First-principles data

| crystal | space group | case | method | remark | result | measured |
|---|---|---|---|---|---|---|
| PbCdSSe | R3m | Zn substitutional on Cd, 1 in every 7 substituted | PBE+D3(BJ) | doubtful: it includes the strain energy of another functional's geometry | substitutional energy 0.28 eV | - |
| Al₄GaAs₂P₃ | P1 | - | DFT (PBE) | doubtful: it includes the strain energy of another functional's geometry | mixing enthalpy with respect to I4̄ GaAl₄As₅ and I4̄ GaAl₄P₅ 6.556 meV/atom | - |
| Cs2MnTe2 | C2/c | Ag substituting for Mn, 1 in 6 | DFT (PBE) | - | total magnetization of the cell 4 μ_B; maximum local spin moment 4.102 μ_B | - |
| ordered Zr₀.₅Ti₀.₅O₂ | Pmma | - | HSE03 | - | theoretical max. energy gap near EF 3.292 eV; theoretical E_LUMO − E_HOMO 3.292 eV | Zr0.5Ti0.5O2 (alloy, Pbcn): band gap = 3.65 eV (diffuse reflectance at room temperature) |
| InBi₂SbS₂Te₄ | - | Zr substitutional on Bi (site 2 of 2) in a sheet, 1 in every 4 substituted | r2SCAN meta-GGA | doubtful | substitutional energy -2.49 eV | - |
| CoCu4 | C2/m | (100) surface, 3.7 Å film | WC | - | density of electronic states g(E) within roughly 0.2 eV on either side of the Fermi level 0.870 states/eV per atom; spin polarisation in the vicinity of the Fermi level -62.35 %; maximum local spin moment 1.766 μ_B | - |
| MgZn3O4 | Amm2 | neutral Zn-on-Mg antisite, 32-atom cell | r2SCAN meta-GGA | - | average outward displacement of the defect's nearest neighbors 0.017 Å; maximum host-atom displacement 0.017 Å | - |
| 1T-hafnium(IV) selenide | - | freestanding sheet, 3-layer stack | DFT-LDA | - | electron affinity χ 5.36 eV | - |
| CoMo₂ | I4/mcm | - | PET-OMat-S (machine-learned potential) | - | bulk modulus B0 243 GPa | - |
| FeNi (112̄0) surface | P6̄m2 | thickness t = 4.9 Å | r2SCAN meta-GGA | - | magnetization M 1.89 μ_B/atom | - |
| half-Heusler YNiBi | F-43m | (110) surface, 9.0 Å film | r2SCAN meta-GGA | - | E_vac − E_VBM 3.53 eV | - |
| ordered Cd₀.₅Zn₀.₅S (112̄0) surface | R3m | thickness t = 7.9 Å | HSE06@PBE | - | theoretical band gap 2.99 eV | - |
| K3Cl2Br | Immm | - | PBE+D3(BJ) | - | volume per atom 32.4 Å3/atom | - |
| Sr2Pd2In | P-1 | Ag substituting for In, 1 in 6 | r2SCAN meta-GGA | - | unit-cell parameter a 6.026 Å; lattice constant b 6.024 Å; unit cell dimension c 8.358 Å; mean distance between the dopant and its 4 nearest neighbours 2.830 Å; ΔV/V (per-atom volumes) -0.741 % | - |
| rhombohedral tetraaluminium tricarbide (112̄0) surface | - | thickness t = 6.7 Å | HSE06 hybrid DFT | - | theoretical lowest direct band-gap energy E_dir 2.488 eV | - |
| 3R-molybdenum(IV) telluride | R3m | freestanding sheet, 2-layer stack | rVV10 | - | theoretical lowest direct band-gap energy E_dir 0.962 eV | bulk MoTe2 (P63/mmc): smallest direct gap = 1.03 eV (room-temperature photoluminescence) |